{"compound": "GeSiO4", "space_group": "F-43m, cubic", "method": "DFT (PBE)", "average volume per atom [Å^3/atom]": 19.1}
{"compound": "HgMnSi", "space_group": "F-43m, cubic", "method": "DFT (r2SCAN)", "remark": "not the ground state", "average volume per atom [Å^3/atom]": 20.3}
{"compound": "Sb2AlP2As", "space_group": "P3m1", "method": "DFT (PBE)", "average volume per atom [Å^3/atom]": 30.6}
{"compound": "GaSe", "space_group": "P6_3/mmc, hexagonal", "system": "biaxial ε∥ = +1%, (11-20) plane", "method": "DFT-LDA", "average volume per atom [Å^3/atom]": 20.0, "measured": "unstrained GaSe (P-6m2): volume = 24.14 Å³/atom (diffraction)"}
{"compound": "Pt4Se7Te", "space_group": "Cm, monoclinic", "system": "biaxial ε∥ = -2.4%, (001) plane", "method": "r2SCAN+D3(BJ)", "average volume per atom [Å^3/atom]": 20.6}
{"compound": "MgZnTe2", "space_group": "R3m, rhombohedral", "system": "uniaxially strained by -0.5% along [11-20]", "method": "MACE-MPA-0 (machine-learned potential)", "average volume per atom [Å^3/atom]": 32.2}
{"compound": "KLuS2", "space_group": "R-3m", "system": "at 1 GPa", "method": "MACE-MPA-0 (machine-learned potential)", "average volume per atom [Å^3/atom]": 24.6, "measured": "KLuS2 (R-3m) at ambient pressure: volume = 24.61 Å³/atom (301 K, diffraction)"}
{"compound": "TiSiO4", "space_group": "C2, monoclinic", "system": "biaxial ε∥ = +1%, (010) plane", "method": "rigid-ion Morse (force field)", "average volume per atom [Å^3/atom]": 14.2}